At the hybrid DFT (HSE06) level, Ti4RuFe3 (P4/mmm) (remark: doubtful: it includes the strain energy of another functional's geometry) shows a formation energy of -0.3 eV per atom.

According to DFT (PBEsol), substitutional antimony on the sulfur site (Sb(S)) in Na2Al2SSe3 (C2) (1 in 6) has a net spin moment of the cell of 1 μB and a largest spin moment on one atom of 0.325 μB.

At the r2SCAN+SOC level, a neutral ruthenium interstitial (Ru(i)) in BaRu2Ge2 (Fddd) (30-atom cell) shows a density of states within about 0.4 eV of the Fermi level of 0.436 states/eV per atom.

According to DFT (r2SCAN), PdNiIn2Bi (P3m1) has a lattice constant a of 4.481 Å and a lattice constant c of 5.921 Å.

According to MS-PBEl, WC-type ZrSe has a computed band gap of 0.0 eV.

According to HISS, Ni3Sn-type Mn3Sn has a density of states within about 0.4 eV of the Fermi level of 0.439 states/eV per atom, a spin polarisation near the Fermi level of -58.96 % and a largest spin moment on one atom of 4.260 μB. Measurements on Mn3Sn (P63/mmc) find an ordered moment of 3 μB (hexagonal, AB-stacked breathing kagome, for Mn, neutron diffraction).

According to hybrid DFT (HSE06), the (100) facet of SrGeOSe2 (P2_12_12_1) (4.6 Å film) has a mean distance to the nearest neighbour of 2.170 Å, a distance between the film's outermost nuclei of 3.474 Å and a shortest distance between two atoms of 1.846 Å.

According to rev-vdW-DF2, a two-dimensional crystal of Y2GeCl2 has a computed gap between filled and empty levels of 0.155 eV.